Ga1 Ir7 [Fm-3m, cubic], nickel-on-iridium substitution (NiIr) (next to 12 Ir), doped with 14.3% nickel / DFT-r2SCAN / lattice parameter a: 7.620 Å / average of the 12 shortest interatomic distances from the doping site: 2.694 Å / atomic volume change ΔΩ/Ω0: -2.452 %
Al1 As2 In5 P4 [P-4m2, tetragonal], tin-on-indium substitution (SnIn) (next to 4 As), 1 in every 20 substituted / DFT-r2SCAN / lattice parameter a: 4.177 Å / unit-cell edge length c: 17.75 Å / average of the 4 shortest interatomic distances from the doping site: 2.664 Å / atomic volume change ΔΩ/Ω0: 0.697 %
Ca4Sn3GeN8 [R-3m], Sb substituting for Sn, 1 in 6 / DFT-r2SCAN / lattice parameter a: 6.566 Å / unit-cell edge length c: 16.47 Å / average of the 6 shortest interatomic distances from the doping site: 2.241 Å / atomic volume change ΔΩ/Ω0: 1.285 %
ordered ZnS0.5Se0.25Te0.25 [P-4m2, tetragonal], arsenic-on-sulfur substitution (AsS), 1 in every 8 substituted / DFT-r2SCAN / lattice parameter a: 3.977 Å / unit-cell edge length c: 11.43 Å / average of the 4 shortest interatomic distances from the doping site: 2.385 Å / atomic volume change ΔΩ/Ω0: 0.626 %
RbNa4I5 [C2/m] / DFT-r2SCAN / lattice parameter a: 15.61 Å / b-axis lattice constant: 4.674 Å / unit-cell edge length c: 11.66 Å
Ti2Co2Cu [P4/mbm] / DFT-r2SCAN / lattice parameter a: 6.733 Å / unit-cell edge length c: 2.857 Å / ρ: 7.106 g/cm³ / mean NN distance: 2.426 Å / minimum interatomic distance: 2.379 Å
In6AlAs2Sb5 [Cm] / DFT-r2SCAN / lattice parameter a: 7.814 Å / b-axis lattice constant: 4.512 Å / unit-cell edge length c: 25.87 Å
C8 Ta7 V1 [P-1, triclinic], nitrogen-on-carbon substitution (N_C) (site 4 of 4), 1 in every 16 substituted / DFT-r2SCAN / lattice parameter a: 3.138 Å / b-axis lattice constant: 5.425 Å / unit-cell edge length c: 10.38 Å / average of the 6 shortest interatomic distances from the doping site: 2.282 Å / atomic volume change ΔΩ/Ω0: -0.026 %
Au5 La1 [P6/mmm, hexagonal], scandium-on-lanthanum substitution (ScLa), 1 in every 6 substituted / DFT-r2SCAN / lattice parameter a: 5.536 Å / unit-cell edge length c: 4.725 Å / average of the 6 shortest interatomic distances from the doping site: 3.039 Å / atomic volume change ΔΩ/Ω0: -0.944 %
C1 Nb2 [P-3m1, trigonal], silicon-on-carbon substitution (SiC), 1 in every 9 substituted / DFT-r2SCAN / lattice parameter a: 3.173 Å / unit-cell edge length c: 5.002 Å / average of the 6 shortest interatomic distances from the doping site: 2.371 Å / atomic volume change ΔΩ/Ω0: 3.041 %
CuAu-ordered GaP0.5As0.5 [P-4m2, tetragonal], +1% biaxial strain in the (001) plane / DFT-PBEsol / lattice parameter a: 3.962 Å / unit-cell edge length c: 5.495 Å
Au1 La4 Ru1 [C2/c, monoclinic] / DFT-r2SCAN / lattice parameter a: 8.751 Å / b-axis lattice constant: 12.91 Å / unit-cell edge length c: 6.548 Å / ρ: 7.898 g/cm³ / mean NN distance: 2.942 Å / angle β between the conventional lattice vectors a and c: 103.9 deg
Fe1 Ge2 Ru1 Sr1 [I-4m2, tetragonal] / DFT-PBEsol / lattice parameter a: 4.087 Å / unit-cell edge length c: 10.79 Å
Pd1 S6 Ta2 [C2/m, monoclinic], carbon-on-sulfur substitution (CS) (site 3 of 3), 1 in every 18 substituted / r2SCAN+D3(BJ) / lattice parameter a: 11.96 Å / b-axis lattice constant: 3.206 Å / unit-cell edge length c: 9.948 Å / average of the 3 shortest interatomic distances from the doping site: 1.975 Å / atomic volume change ΔΩ/Ω0: -0.622 %
Cs2RbFeF6 [Fm-3m] / DFT-HSE06 / lattice parameter a: 9.303 Å / ρ: 4.298 g/cm³ / mean NN distance: 2.295 Å / minimum interatomic distance: 1.946 Å
Cu1 Pt4 [R-3m, rhombohedral] / DFT-r2SCAN / lattice parameter a: 2.747 Å / unit-cell edge length c: 33.69 Å / ρ: 19.10 g/cm³ / mean NN distance: 2.673 Å / minimum interatomic distance: 2.625 Å
Cl3 H1 Mn1, copper-on-manganese substitution (CuMn) in a sheet, 1 in every 6 substituted / DFT-r2SCAN (remark: not the ground state) / lattice parameter a: 3.620 Å / b-axis lattice constant: 9.159 Å / thickness between the outermost atoms: 4.806 Å / average of the 6 shortest interatomic distances from the doping site: 2.497 Å / relative variation of the area per atom: -1.151 %
Ba1 F1 Mn1 P1 [P4/nmm, tetragonal] / DFT-PBEsol / lattice parameter a: 3.947 Å / unit-cell edge length c: 9.344 Å; vs measured: a = 4.179 Å (powder)
KLaS2 [R-3m], Ti substituting for La, 1 in 7 / DFT-HSE06 / lattice parameter a: 4.206 Å / unit-cell edge length c: 22.04 Å / average of the 6 shortest interatomic distances from the doping site: 2.622 Å / atomic volume change ΔΩ/Ω0: -3.532 %
Li2B2S5 [Cmcm] / DFT-HSE06 / lattice parameter a: 15.91 Å / b-axis lattice constant: 6.553 Å / unit-cell edge length c: 6.944 Å; vs measured: a = 15.864, b = 6.433, c = 6.862 Å (diffraction, on the paper's own axes)
TiNi2Te3 [P21/m] / r2SCAN+rVV10 / lattice parameter a: 7.334 Å / b-axis lattice constant: 3.793 Å / unit-cell edge length c: 10.13 Å
Nb5 Ta7 [Cmmm, orthorhombic] / DFT-r2SCAN / lattice parameter a: 6.618 Å / b-axis lattice constant: 19.81 Å / unit-cell edge length c: 3.304 Å
V2MoB4 [Immm], C substituting for B (9-fold site), 1 in 20 / DFT-r2SCAN / lattice parameter a: 2.996 Å / b-axis lattice constant: 3.091 Å / unit-cell edge length c: 13.30 Å / average of the 2 shortest interatomic distances from the doping site: 1.761 Å / atomic volume change ΔΩ/Ω0: -0.460 %
Ca1 Ir1 Sr2 [Pnma, orthorhombic] / DFT-r2SCAN / lattice parameter a: 7.902 Å / b-axis lattice constant: 9.859 Å / unit-cell edge length c: 6.902 Å / ρ: 5.034 g/cm³ / mean NN distance: 2.952 Å / minimum interatomic distance: 2.811 Å